Calculated properties

tetragonal lithium iron chloride (LiFe$_2$Cl$_5$) (I4$_1$/amd) / r2SCAN+U / volume: 24.6 Å3/atom
monoclinic yttrium ruthenium iridium boride (Y$_4$Ru$_5$Ir$_3$B$_8$) (C2) / GGA-PBE / volume: 14.5 Å3/atom
monoclinic Sc-Co-Ni-Ga compound Sc$_2$CoNiGa$_2$ (P2$_1$/m), spin-paired calculation / GGA-PBE / volume: 15.7 Å3/atom
tetragonal rubidium indium sulfide (RbInS$_2$) (I4/mcm) / r²SCAN / volume: 27.8 Å3/atom; vs measured: RbInS2 (C2/c): volume = 29.33 Å³/atom (diffraction)
BeI2 (P42/nmc) / r2SCAN+U+rVV10 / volume: 31.2 Å3/atom; vs measured: BeI2 (Ibam): volume = 34.29 Å³/atom (diffraction)
TbAsO4 (I41/amd) / GGA-PBE / volume: 13.7 Å3/atom; vs measured: volume = 13.33 Å³/atom (diffraction)
La4ScMg3 (Cmmm) / GGA-PBE / volume: 31.1 Å3/atom
trigonal silver yttrium selenide (AgYSe$_2$) (P$\bar{3}$m1) / GGA-PBEsol / volume: 22.9 Å3/atom
monoclinic B$_2$CsF$_7$ (C2) / GGA-PBE / volume: 20.2 Å3/atom
Sr2Pd (P-62m) / r²SCAN / volume: 32.5 Å3/atom
KTP-type potassium germanyl phosphate / r²SCAN / volume: 12.5 Å3/atom; vs measured: volume = 12.42 Å³/atom (diffraction)
monoclinic H$_2$KP (P2$_1$/m) / r²SCAN / volume: 20.2 Å3/atom
rhombohedral F$_3$FeN (R$\bar{3}$m) / r2SCAN+U / volume: 14.0 Å3/atom
trigonal BrClSV$_2$ (P$\bar{3}$m1) / r2SCAN+rVV10 / volume: 20.3 Å3/atom
tetragonal N$_5$SiTh$_2$Y (P$\bar{4}$c2) / r²SCAN / volume: 13.5 Å3/atom
MnVF4 (P2) / r2SCAN+U / volume: 12.6 Å3/atom